Calculated properties

r2SCAN meta-GGA run on CoTi4Se8 (C2/m), with the lattice vectors of Ti4CoS8 finished: density of states within about 0.4 eV of the Fermi level = 0.492 states/eV per atom
PBEsol+DMFT run on Ag3Mn (P4/mmm) finished: largest lasting moment of a d shell in the paramagnet = 3.848 μB, largest instantaneous moment of a d shell = 3.906 μB
r2SCAN meta-GGA run on Pd5Pt4 (C2/m) finished: density of states within about 0.2 eV of the Fermi level = 1.808 states/eV per atom
DFT-LDA run on HgP2 (R3m) finished: energy of formation = 0.1 eV/atom
HSE06 hybrid DFT run on Al2In2PSb3 (P-4m2) (remark: doubtful: it includes the strain energy of another functional's geometry) finished: energy of formation = -0.3 eV/atom
RS-DDH run on AuCa2O2Cl (R-3m) finished: theoretical smallest direct gap = 4.806 eV
LAK run on C5H13Cl3N2Mn (P21) finished: largest spin moment on one atom = 4.444 μB
r2SCAN meta-GGA run on KReF6 (R-3m) finished: spin polarisation near the Fermi level = 100 %, largest spin moment on one atom = 1.689 μB
OFR2 run on FeCuS2 (I-4), +4.5% [001] uniaxial strain finished: net moment = 0.0 μB/atom
SevenNet-0+D3(BJ) (machine-learned potential) run on C3H12InN (R3m) (remark: doubtful: it relaxed to a cell whose proportions differ from the given one's by over 8%) finished: volume = 11 Å³/atom
DFT-LDA run on Pt5V3 (P4/mmm) finished: density of states within about 0.2 eV of the Fermi level = 0.802 states/eV per atom
MEAM (force field) run on L10 FePt (P4/mmm), +1.6% biaxial strain in (001), no Poisson relaxation (remark: not the ground state) finished: energy relative to the unstrained cell = 10.58 meV/atom, mean in-plane stress, positive in tension = 7.593 GPa
DFT (PBEsol) run on PdBaO3 (P63mc) finished: lowest optical phonon at the zone centre (negative if imaginary) = 81.95 cm⁻¹, mean electronic relative permittivity = 5.746, long-wavelength refractive index (mean over directions) = 2.397
WC run on Y5SiSe4 (I4/m) finished: theoretical band gap = 0.0 eV
PET-MAD-S 1.6 (machine-learned potential) run on Pb2Sn6O (P-3m1) finished: volume = 26 Å³/atom
DFT (PBEsol) run on Cu2STe (I-42d) finished: density of states within about 0.2 eV of the Fermi level = 0.662 states/eV per atom, shear modulus (Hill average) = 8.83 GPa, Young's modulus (Hill average) = 25.55 GPa, elastic constant C11 = 84.83 GPa, elastic constant C12 = 77.46 GPa, elastic constant C13 = 78.40 GPa
MS-PBEl run on Zn3Cd3Se5Te (P3m1), +1.6% biaxial strain parallel to (0001) finished: volume = 28 Å³/atom
r2SCAN meta-GGA run on IrCs4S4 (C2/m) (remark: not the ground state) finished: volume = 36 Å³/atom
r2SCAN+rVV10 run on Bi4InSe7 (P-3m1), +2% biaxial strain parallel to (0001) finished: energy relative to the unstrained cell = 4.367 meV/atom, mean in-plane stress, positive in tension = 1.310 GPa
DFT (PBEsol) run on MgAl2O4 (Cmcm) finished: bulk modulus = 208 GPa; vs expt.: bulk modulus = 204 GPa (powder, X-ray diffraction in a helium-loaded diamond anvil cell)
DFT (PBEsol) run on NaSbS2 (C2/m), +1.5% biaxial strain parallel to (001) (remark: doubtful) finished: energy relative to the unstrained cell = 2.886 meV/atom
GW (G₀W₀@r2SCAN) run on Zn2Cd4S3Te3 (Cm), +1% biaxial strain parallel to (001) finished: theoretical band gap = 1.2 eV
r2SCAN-L run on Zr2S (P63/mmc) finished: volume = 20 Å³/atom
DFT-LDA run on Pt2TaS2Se4 (P3m1), -1% [11-20] uniaxial strain finished: density of states within about 0.2 eV of the Fermi level = 0.277 states/eV per atom
DFT (PBEsol) run on Al2HgNi3 (P4/mmm) finished: volume = 13 Å³/atom
DFT-LDA run on MgZrRhIn (F-43m) finished: hole mass (harmonic mean over directions) = 0.772 m_e, shear modulus (Hill average) = 53.89 GPa, Young's modulus (Hill average) = 143.2 GPa, elastic constant C11 = 170.1 GPa, elastic constant C12 = 123.9 GPa
rVV10 run on VNbHf4Se6Te6 (P1) finished: density = 6.994 g/cm³, mean distance to the nearest neighbour = 2.707 Å, lattice constant a = 7.589 Å, lattice constant b = 7.618 Å, lattice constant c = 10.11 Å, mean distance from the V site to its 6 nearest neighbours = 2.718 Å
r2SCAN meta-GGA run on Cu3AsSe4 (Pc) finished: density = 5.733 g/cm³, mean distance to the nearest neighbour = 2.380 Å, lattice constant a = 6.656 Å, lattice constant b = 7.531 Å, lattice constant c = 7.273 Å, β of the conventional cell = 112.5 °; vs expt.: Cu3AsSe4 (I-42m): density = 5.61 g/cm³
LDA+SOC run on MnHgTe2 (P3m1), with the lattice vectors of HgZnTe2 finished: density of states within about 0.2 eV of the Fermi level = 0.362 states/eV per atom, mean Fermi velocity = 2.457 10⁵ m/s, largest spin moment on one atom = 4.128 μB
TPSS run on cubic BaTiO3 (Pm-3m) finished: theoretical band gap = 2.0 eV; vs expt.: band gap = 3.41 eV (thermal gap from high-temperature equilibrium conductivity (above 600 C), conductivity minimum vs PO2)
EAM (force field) run on CoNiCu2 (P-6m2) finished: lowest optical phonon at the zone centre (negative if imaginary) = 45.05 cm⁻¹
rSCAN run on CsKCd2As2 (P3m1) finished: volume = 36 Å³/atom